Measurements on TiRh (phase not stated) find a Debye temperature of 383 K (calorimetric). PBE+D3 gives L10 TiRh a longitudinal speed of sound of 5.74 km/s, a transverse speed of sound of 2.57 km/s and a Debye temperature of 355 K.
Experiment gives Ti2AlC (P63/mmc) a longitudinal speed of sound of 8500 m/s (211 MAX phase) and a Debye temperature of 619 K (polycrystal, calorimetric, low-temperature heat capacity). r²SCAN predicts that Ti2AlC MAX phase (space group #194) has a longitudinal speed of sound of 8.80 km/s and a Debye temperature of 755 K.
Experimentally, CuI (F-43m) has a longitudinal speed of sound of 2.797 km/s (zincblende, single crystal, 300 K, Hill average of single-crystal constants, ultrasonic pulse) and a Debye temperature of 165 K (from elastic constants, from the elastic constants measured by Hanson et al.). BLYP predicts that zinc-blende CuI has a longitudinal speed of sound of 3.08 km/s, a transverse speed of sound of 1.65 km/s and a Debye temperature of 173 K.
When ZrZn2 (Fd-3m) is measured, the Debye temperature is 327 K (cubic Laves phase, MgCu2 type, polycrystal, calorimetric, at 0 K, zero field). rev-vdW-DF2 predicts that C15 ZrZn2 has a longitudinal speed of sound of 5.06 km/s, a transverse speed of sound of 2.84 km/s and a Debye temperature of 370 K.
As measured, Sm (R-3m) has a longitudinal speed of sound of 2.875 km/s (293 K), a transverse speed of sound of 1.64 km/s and a Debye temperature of 147 K (calorimetric). revTPSS predicts that rhombohedral Sm has a longitudinal speed of sound of 3.03 km/s, a transverse speed of sound of 1.78 km/s and a Debye temperature of 183 K.
Experiment gives Cu (Fm-3m) a longitudinal speed of sound of 4.76 km/s (293 K, ultrasonic), a transverse speed of sound of 2.325 km/s (polycrystal, 295 K) and a Debye temperature of 343 K (compiled low-temperature limit). RPBE predicts that cubic Cu (space group #225) has a longitudinal speed of sound of 4.69 km/s, a transverse speed of sound of 2.35 km/s and a Debye temperature of 333 K.
As measured, CrB2 (P6/mmm) has a Debye temperature of 545 K (calorimetric, low-temperature specific heat). optB86b-vdW predicts that AlB2-type CrB2 (space group P6/mmm) has a longitudinal speed of sound of 9.84 km/s, a transverse speed of sound of 5.99 km/s and a Debye temperature of 994 K.
When RbBi2 (Fd-3m) is measured, the Debye temperature is 127 K (single crystal, calorimetric, low-temperature specific heat). r2SCAN+D3 predicts that cubic RbBi2 (space group #227) has a longitudinal speed of sound of 2.50 km/s, a transverse speed of sound of 1.19 km/s and a Debye temperature of 120 K.